First-principles data

Within r²SCAN+rVV10, monoclinic CrInBr3 (No. 15) is found to have a formation energy of -0.87 eV atom⁻¹.

tetragonal Ru4YB4 (No. 137) was studied in r2SCAN, where its volume per atom equals 11.6 Å³/atom. Measurements on Ru4YB4 (I41/acd) find a volume of 11.56 Å³/atom (diffraction).

tetragonal Mo2SrBaO6 (No. 123) (no spin) was studied in r2SCAN, where its shear modulus G equals 91.5 GPa and its Young's modulus E equals 238 GPa.

MnCrF7 (Imma) was studied in r²SCAN+U, where its maximum magnetic moment on an individual atom equals 2.40 μ_B, its μ_0M equals 0.00 T and its lowest energy among non-FM spin configurations, referenced to FM equals -3 meV per magnetic atom.

Within r²SCAN+rVV10, CsRbPb2F6 (Pmc21) is found to have a formation energy of -2.72 eV atom⁻¹.

Within PBE, rhombohedral Rh2RuB2 (No. 160) is found to have a theoretical electronic band gap of 0.00 eV.

Within PBE, orthorhombic SnPd (No. 62) is found to have a net magnetic moment μ of 0.00 μB per atom.

orthorhombic Fe3Zr2Si4 (No. 64) was studied in r2SCAN, where its theoretical electronic band gap equals 0.00 eV.